DFT results

ZnInGaON2 (space group Cc) / r2SCAN / bulk modulus: 154 GPa
monoclinic CuHgInTe3 (space group Cm, no. 8) / r²SCAN+rVV10 / bulk modulus: 48 GPa
hexagonal BRu (space group P-6m2, no. 187) / r2SCAN / bulk modulus: 325 GPa [experiment: bulk modulus 261 GPa (powder)]
rhombohedral Lu2S3 (space group R-3m, no. 166) / r²SCAN+D4 / bulk modulus: 33 GPa
tetragonal In4S3Se3 (space group I-4m2, no. 119) / r²SCAN+rVV10 / bulk modulus: 52 GPa
monoclinic GaO12Ti3Tl9 (space group Pm, no. 6) / r2SCAN / bulk modulus: 21 GPa
rhombohedral Au3BiO6 (space group R3m, no. 160) / r2SCAN / bulk modulus: 35 GPa
orthorhombic Al3AsS3 (space group Pmn2_1, no. 31) / r²SCAN+rVV10 / bulk modulus: 43 GPa